Calculated properties

tetragonal ScLuN<sub>2</sub> (P4/mmm, tetragonal) / RPBE / volume: 13 Å³/atom
monoclinic TiGe<sub>2</sub>O<sub>6</sub> (C2, monoclinic) / SevenNet-l3i5 (machine-learned potential) / volume: 16 Å³/atom
monoclinic Ti<sub>3</sub>NbO<sub>8</sub> (C2/m, monoclinic) / GFN1-xTB (tight binding) / volume: 9 Å³/atom
trigonal PbSi<sub>3</sub>C<sub>3</sub>Sn (P3m1, trigonal) / rev-vdW-DF2 / volume: 15 Å³/atom
LaZnPO (P4/nmm), +1% biaxial strain in the (100) plane / r2SCAN / volume: 18 Å³/atom
trigonal vanadium disulfide (P-3m1, trigonal), +2.4% biaxial strain in the (0001) plane / PBE+D3(BJ) / volume: 17 Å³/atom
orthorhombic TiWO<sub>4</sub> (Cmmm, orthorhombic), -2% biaxial strain in the (010) plane / revPBE / volume: 11 Å³/atom
orthorhombic NiCoRu<sub>2</sub> (Pmm2, orthorhombic) / PBEsol / volume: 12 Å³/atom
monoclinic ordered W<sub>0.5</sub>Mo<sub>0.5</sub>O<sub>3</sub> (P2<sub>1</sub>/m, monoclinic), at 8 GPa / PBE / volume: 14 Å³/atom
monoclinic SnHfCd<sub>4</sub>O<sub>8</sub> (P2/m, monoclinic), -1% biaxial strain in the (010) plane / MACE-MPA-0 (machine-learned potential) / volume: 13 Å³/atom
Rb2PdI6 (Fm-3m), +1.5% uniaxial strain along [111] / PBEsol / volume: 38 Å³/atom [measured: unstrained Rb2PdI6 (Fm-3m): volume 38.87 Å³/atom (diffraction)]
cubic Cu<sub>2</sub>AgSb (F-43m, cubic) / PET-MAD-S 1.6 (machine-learned potential) / volume: 17 Å³/atom
wurtzite copper(I) chloride, -1.6% uniaxial strain along [1-100] / PET-OMAD-S+D3(BJ) (machine-learned potential) / volume: 18 Å³/atom [measured: unstrained CuCl (P63mc): volume 21.25 Å³/atom (diffraction)]
B3 silver chloride, +1% uniaxial strain along [110] / PBE / volume: 28 Å³/atom [measured: unstrained AgCl (Fm-3m): volume 21.33 Å³/atom (diffraction)]
rhombohedral VTiO<sub>3</sub> (R3c, rhombohedral), -0.8% biaxial strain in the (11-20) plane / PET-OMat-S+D3(BJ) (machine-learned potential) / volume: 11 Å³/atom
cubic trinickel silicide (Pm-3m, cubic) / PBEsol / volume: 10 Å³/atom
rhombohedral CdCaLi<sub>4</sub>Ge<sub>2</sub> (R-3m, rhombohedral), -1% biaxial strain in the (0001) plane / PBE / volume: 18 Å³/atom
beta-gallium selenide (P6<sub>3</sub>/mmc, hexagonal), -1% biaxial strain in the (0001) plane / SevenNet-l3i5+D3(BJ) (machine-learned potential) / volume: 24 Å³/atom [measured: unstrained GaSe (P63/mmc): volume 24.13 Å³/atom (diffraction)]
trigonal Sn<sub>2</sub>ZnNi (P-3m1, trigonal), -1% biaxial strain in the (0001) plane / PBEsol / volume: 18 Å³/atom
trigonal Cu<sub>2</sub>SrAs<sub>2</sub> (P-3m1, trigonal), +2.4% biaxial strain in the (0001) plane / CHGNet 0.3.0 (machine-learned potential) / volume: 21 Å³/atom
tetragonal cesium tetrachlorochromate(II) (I4/mmm, tetragonal), +1% biaxial strain in the (001) plane / PBEsol / volume: 30 Å³/atom
orthorhombic strontium titanate (Amm2, orthorhombic), +2% biaxial strain in the (010) plane / PBE / volume: 13 Å³/atom [measured: unstrained SrTiO3 (Pm-3m): volume 11.85 Å³/atom (diffraction)]
tetragonal SnPbSr<sub>2</sub>O<sub>6</sub> (I4/m, tetragonal) / SevenNet-0 (machine-learned potential) / volume: 15 Å³/atom
hexagonal B<sub>4</sub>N<sub>3</sub>As (P-6m2, hexagonal) / LDA / volume: 11 Å³/atom